formula	space group	system	functional	calculated E<sub>g</sub>^dir [eV]	experiment
ordered Mg<sub>0.25</sub>Zn<sub>0.75</sub>Se	R3m	-	r2SCAN+rVV10	1.925	-
ordered Mg<sub>0.5</sub>Cd<sub>0.5</sub>S	I-42d	-	HSE12s	3.321	-
LaNaOTe	P4/nmm	on the lattice of LaNaOSe	r2SCAN	2.923	-
beta-BeO	-	-	r2SCAN+rVV10	8.060	BeO (wurtzite, P63mc): band gap 10.6 eV